Calculated properties

When Fe2Ru3Co4Ni [Pm] is calculated with DFT (PBEsol), the E_form is 0.16 eV/atom.
We ran MACE-MPA-0 (machine-learned potential) on Hf2ZrCu5 [I4/mmm] and found that its E_form is -0.12 eV/atom.
When AgSbS2 [Pnma] is calculated with hybrid DFT (HSE06), the E_form is -0.24 eV/atom. In the lab, AgSbS2 (phase not stated) shows a formation enthalpy of -103 kJ/mol (298 K, EMF).
We ran PET-OMat-S (machine-learned potential) on Ba3Ag2Sn2 [C2/m] and found that its E_form is -0.50 eV/atom.
When ZnTaNbN4 [Imma] is calculated with DFT (r2SCAN), the E_form is -0.92 eV/atom.
When La3Pd2CuIn3 [P-62m] is calculated with DFT (r2SCAN), the E_form is -0.77 eV/atom.
When Sb2ScBiSe3Te3 [Pm] is calculated with rev-vdW-DF2, the E_form is -0.56 eV/atom.
When Nb4Ru5Ir [P-1] is calculated with r²SCAN-L (remark: doubtful: it includes the strain energy of another functional's geometry), the E_form is -0.27 eV/atom.
When Ta4Ru3Al [P4/mmm] is calculated with PET-OMAD-S (machine-learned potential), the E_form is -0.27 eV/atom.
When ordered PbSe0.75Te0.25 [Imm2] is calculated with DFT (PBEsol), the E_form is -0.48 eV/atom.
We ran PET-MAD-S 1.6 (machine-learned potential) on Sn2GeSi [I212121] and found that its E_form is 0.09 eV/atom.
We ran DFT (PBEsol) on TiTa2W8 [C2/m] and found that its E_form is -0.08 eV/atom.
When Zn2STe [I-42d] is calculated with WC (remark: doubtful: it includes the strain energy of another functional's geometry), the E_form is -0.57 eV/atom.
We ran AM05 on Sr2NiMoO6 [Fm-3m] and found that its E_form is -2.30 eV/atom. Experimentally, Sr2NiMoO6 (I4/m) has a formation enthalpy of -2418 kJ/mol (powder, 298.15 K, drop solution calorimetry).
We ran MACE-MPA-0 (machine-learned potential) on Sc3Zn4SnSi [P-6] and found that its E_form is -0.48 eV/atom.
We ran hybrid DFT (HSE06) on tristrontium aluminate (Sr3Al2O6) [I4/mmm] and found that its E_form is -2.98 eV/atom. In the lab, Sr3Al2O6 (Pa-3) shows a formation enthalpy of -3544.7 kJ/mol, or -3.3398 eV/atom (298 K).